DFT results

Calculations on bcc indium metal (110) (film thickness 21.5 Å) with PBEsol yield a work function of 3.9 eV. In experiments on In (I4/mmm), the work function is 4.12 eV.